Simulation summary

ZnPtSn (F-43m), at the lattice parameters of MgPtSn / HSE06 / theoretical bandgap: 0.00 eV
TiCd$_2$ (P6/mmm) / PBEsol / mean density of states in a window of roughly ±0.2 eV centred on E$_F$: 0.976 states/eV per atom / mean magnitude of the group velocity on the Fermi surface: 2.873 10⁵ m/s / spin polarisation of the electronic states near the Fermi level: -0.09 % / G$_{VRH}$: 47.87 GPa / polycrystalline Young's modulus (Hill): 123.1 GPa / C11: 176.8 GPa
Sr3Ag2Mg2P4 (P-3m1), -2% biaxial strain in the (10-10) plane / r²SCAN / theoretical min. direct gap: 1.000 eV
PdAuSb$_2$ (P-3m1) / AM05 / formation energy: -0.27 eV/atom
Hf$_2$SnSiO$_8$ (Cmm2), at the lattice parameters of Hf$_2$SnTiO$_8$ / r²SCAN / theoretical bandgap: 3.08 eV
NaPS$_2$ (C2/c) / r²SCAN / theoretical min. direct gap: 1.496 eV
Cs$_2$MgH$_4$ (I4/mmm) / HSE06 (remark: doubtful: it includes the strain energy of another functional's geometry) / formation energy: -0.26 eV/atom
Na$_2$HgBr$_2$Cl$_2$ (Cmmm) / r²SCAN / low-frequency dielectric constant: 7.2
LiBaScP$_2$ (I-4m2) / MACE-MPA-0 (machine-learned potential) / G$_{VRH}$: 24.34 GPa / polycrystalline Young's modulus (Hill): 62.75 GPa / C11: 97.47 GPa / C12: 24.12 GPa / C13: 31.93 GPa / C33: 76.14 GPa
PdSnF6 (R-3m) / MS0 / hole effective mass (harmonic mean over directions): 1.926 m0
Hf$_3$ZrC$_4$ (I4/mmm) / BEEF-vdW / formation energy: -0.98 eV/atom
ScZrCoZn (P4mm), +3% shear, axes [001] and [100] / PBEsol (remark: without LO-TO splitting) / highest Γ-point phonon frequency: 238 cm-1
YPSe$_4$ (P-1) / HSEsol / theoretical min. direct gap: 2.201 eV
I$_4$Br$_3$F (Imm2) / PBEsol+D3 (remark: doubtful: it relaxed to a cell whose proportions differ from the given one's by over 8%) / hole effective mass (harmonic mean over directions): 1.108 m0 / G$_{VRH}$: 10.73 GPa / polycrystalline Young's modulus (Hill): 27.85 GPa / largest normal-mode wavenumber at the simulation cell's Brillouin-zone center: 309.0 cm-1 / Poisson's ratio from the Hill-averaged bulk and shear moduli: 0.298
zincblende CdSe, ε$_{biax}$ = +2.4% in the (110) plane / PBEsol+D3(BJ) / atomic volume: 27.8 Å^3/atom [measured: unstrained CdSe (P63mc): volume = 28.05 Å³/atom (diffraction)]
Pt2Mo-type VNi$_2$ (Immm), (010) in-plane biaxial strain of +1.6%, no out-of-plane cell relaxation / HSE12s / mean density of states in a window of roughly ±0.2 eV centred on E$_F$: 0.648 states/eV per atom / mean magnitude of the group velocity on the Fermi surface: 4.767 10⁵ m/s / energy relative to the unstrained structure: 8.407 meV per atom / mean in-plane stress σ$_∥$ (positive = tensile): 7.432 GPa
MgCdMn$_4$Te$_6$ (P3m1), at the lattice parameters of MgCdZn$_4$Te$_6$ / HSEsol / theoretical bandgap: 1.38 eV
WAlN$_2$ (P3m1) / PBEsol / product of resistivity and electron mean free path, averaged over directions: 11.80 10⁻¹⁶ Ω m² / resistivity–mean free path product in the basal plane: 16.15 10⁻¹⁶ Ω m² / (ρλ)_c: 7.672 10⁻¹⁶ Ω m² / Poisson's ratio from the Hill-averaged bulk and shear moduli: 0.322 / polycrystalline longitudinal sound velocity: 6.577 km s⁻¹ / transverse sound velocity v$_t$ of the polycrystalline aggregate: 3.374 km s⁻¹
Ca$_3$Hg$_2$Ga (P4/mmm) / MACE-MPA-0 (machine-learned potential) / formation energy: -0.52 eV/atom
CaScS$_2$ (P4/mmm) / HSE06 / mean density of states in a window of roughly ±0.2 eV centred on E$_F$: 0.299 states/eV per atom / mean magnitude of the group velocity on the Fermi surface: 7.398 10⁵ m/s
GaAlN$_2$ (R-3m), ε_[0001] = +1.5%, uniaxial / PBEsol / atomic volume: 9.0 Å^3/atom
LaFeF$_6$ (Fm-3m), ε$_{biax}$ = -0.8% in the (110) plane / CAM-B3LYP / atomic volume: 19.3 Å^3/atom
In2Ga2Al3As7 (R3m) / PBEsol / theoretical min. direct gap: 0.168 eV
Cs2ZnCl4 (I4/mmm) / r²SCAN (remark: without LO-TO splitting) / highest Γ-point phonon frequency: 228 cm-1
NaLi$_2$BiCl$_6$ (R3) / WC / formation energy: -1.58 eV/atom
Ba$_2$AuAs (Fm-3m) / PET-OMAD-S (machine-learned potential) (remark: without LO-TO splitting) / highest Γ-point phonon frequency: 104 cm-1
CaMnAs (P4/nmm) / r²SCAN+D3(BJ) / mean density of states in a window of roughly ±0.2 eV centred on E$_F$: 0.318 states/eV per atom / spin polarisation of the electronic states near the Fermi level: -91.03 % / maximum local spin moment: 4.029 Bohr magnetons
CsRbHfCl$_2$I$_4$ (Cm) / r²SCAN / formation energy: -1.81 eV/atom
HfRuTiSi$_2$ (I-4m2) / r²SCAN / atomic volume: 15.7 Å^3/atom
LaGe$_2$NbO$_8$ (I-4) / PET-MAD-S 1.6+D3(BJ) (machine-learned potential) / G$_{VRH}$: 47.18 GPa / polycrystalline Young's modulus (Hill): 130.5 GPa / C11: 316.5 GPa / C12: 173.0 GPa / C13: 128.7 GPa / C33: 220.9 GPa
Nb$_2$TiSnS$_8$ (P-1) / vdW-DF / formation energy: -1.10 eV/atom
Ga$_2$O$_3$ (Pbcn), ε$_{biax}$ = +1% in the (010) plane / PBEsol / energy relative to the unstrained structure: 2.307 meV per atom / mean in-plane stress σ$_∥$ (positive = tensile): 3.845 GPa